[PBEsol] CeCoSi (P4/nmm), -0.75% uniaxial strain along [001]: lattice constant a = 3.960 Å, unit cell dimension c = 6.635 Å, ρ_calc = 7.249 g/cc, mean nearest-neighbor separation = 2.518 Å, smallest first-neighbour distance of silicon = 2.311 Å, longest Si bond length in the first coordination shell = 2.311 Å [experiment: unstrained CeCoSi (tetragonal CeFeSi type, P4/nmm): a = 4.054, c = 6.978 Å (powder X-ray diffraction)]
[r2SCAN+D3(BJ)] TiVPb₂S₈ (titanium vanadium lead sulfide) (P3̄m1): enthalpy of formation = -0.66 eV per atom
[r2SCAN] Ac₂SeTeF₂ (P3̄m1): incompressibility = 73 GPa
[LDA] PdAuAg₂Sn₆ intermetallic (P2), +1.6% uniaxial strain along [100]: DOS near EF (about ±0.2 eV) = 0.409 states/eV per atom